First-principles data

La2NiCu (space group Amm2), +2.25% shear strain between [100] and [001] by v2-sregTM => density of states within about 0.2 eV of the Fermi energy 0.998 states/eV per atom, Fermi velocity averaged over the Fermi surface 3.002 10⁵ m/s
ZrNb2Si2C5 (space group #156) by WC => density of states within about 0.2 eV of the Fermi energy 0.377 states/eV per atom
SbSO (space group #139) by MS0 => density of states within about 0.2 eV of the Fermi energy 0.052 states/eV per atom
NpGa2 (space group #227) by HSE => density of states within about 0.2 eV of the Fermi energy 0.382 states/eV per atom, spin polarization ratio near the Fermi energy -10.17 %, largest local spin magnetic moment μ_spin 3.839 μ_B; vs experimental value: NpGa2 (P6/mmm): ordered moment 2.39 μB (for Np, Mössbauer spectroscopy and magnetization)